C6H3ClF3NO (P21/c): calculated and measured properties

Volume: calculated: r2SCAN+rVV10 11.28 Å³/atom | lab: 11.95 Å³/atom (120 K, diffraction)